First-principles data

PBEsol+DMFT gives AlNiSc2 in P4/mmm, No. 123 (same cell size and shape as Sc2NiIn) a largest lasting moment of a d shell in the paramagnet of 0.094 μB, a largest instantaneous moment of a d shell of 1.011 μB and a mass enhancement of the quasiparticles of 1.117.
AFQMC predicts that AuBa2As in Fm-3m, No. 225 has a cohesive energy of 3.623 eV/atom.
When Si0.75Ge0.25 (diamond-type random alloy, Fd-3m) is measured, the highest zone-centre phonon is 502 cm⁻¹ (film, 300 K, Raman scattering). DFT-r2SCAN predicts that GeSi3 in I-42d, No. 122 (uniaxial [100] strain of -1.5%) (remark: without LO-TO splitting) has a highest zone-center phonon frequency of 505 cm⁻¹.
DFT-PBEsol predicts that TiAl5 in C2/m (remark: doubtful) has a Drude plasma energy (mean over directions) of 5.139 eV.
DFT-PBEsol gives TiYNO2 in I212121, No. 24 (remark: without LO-TO splitting) a highest zone-center phonon frequency of 869 cm⁻¹.
Experimentally, MnSe (cubic, Fm-3m) has a density of 5.45 g/cm³ (298 K). DFT-HSE06 predicts that manganese selenide in I-4m2, No. 119 has a density of 4.309 g/cm³, a mean distance to the nearest neighbour of 2.559 Å, a lattice constant a of 4.201 Å, a lattice constant c of 5.849 Å and a mean distance from the Se site to its 4 nearest neighbours of 2.559 Å.
PET-OMat-S (machine-learned potential) predicts that Hf2MnN in Cmcm has a shear modulus (Hill average) of 64.22 GPa, a Young's modulus (Hill average) of 167.7 GPa, a Poisson's ratio (Hill average) of 0.306, a longitudinal speed of sound in a polycrystal of 4.392 km/s, a transverse speed of sound in a polycrystal of 2.324 km/s and an elastic Debye temperature of 314.5 K.
HISS gives PbLi2GeS3Se in Cm, No. 8 (+2% biaxial strain in (010), no Poisson relaxation) a theoretical smallest direct gap of 3.327 eV.
DFT-r2SCAN gives VCsCl6 in R-3, No. 148 a lowest optical phonon at the zone centre (negative if imaginary) of 47.98 cm⁻¹.
DFT (LDA) predicts that CrNi2Ag in P4/mmm (at 10 GPa) has a theoretical band gap of 0.0 eV.
SOGGA predicts that MnPtNi2 in P4/mmm, No. 123 (same cell size and shape as Ni2PtPd) has a net magnetic moment of 1.2 μB per atom.
RS-DDH gives HgPbSSe in P63mc, No. 186 (at 1 GPa) a theoretical smallest direct gap of 1.408 eV.
DFT-r2SCAN gives BiMgNaO4 in I-4, No. 82 (at 20 GPa) a volume of 11 Å³ per atom.
DFT-r2SCAN gives CuCaGe in P4/nmm, No. 129 a density of states within about 0.2 eV of the Fermi level of 0.491 states/eV per atom.
DFT-PBEsol predicts that PdRuZrSi2 in I-4m2, No. 119 has an elastic constant C33 of 339.5 GPa, an elastic constant C44 of 79.04 GPa, a Drude plasma energy (mean over directions) of 4.857 eV, a Drude plasma energy (in the basal plane) of 4.208 eV, a Drude plasma energy (along c) of 5.948 eV and a resistivity times mean free path, ρλ (mean over directions) of 12.39 10⁻¹⁶ Ω m².
MACE-MPA-0 (machine-learned potential) gives Sn5Mg in P-6m2, No. 187 a formation energy of 0.0 eV per atom.